DFT results

Formula  Symmetry  Method  Lattice constant a [Å]  Lattice constant b [Å]  Lattice constant c [Å]  experiment
AgIO3  Pca21, no. 29  SCAN  15.088  7.479  5.466  a = 15.17, b = 7.265, c = 5.786 Å (diffraction, on the paper's own axes)
ZnDyCsTe3  Cmcm, no. 63  revPBE+D3  4.327  16.706  11.494  a = 4.384, b = 16.709, c = 11.619 Å (153 K, diffraction, on the paper's own axes)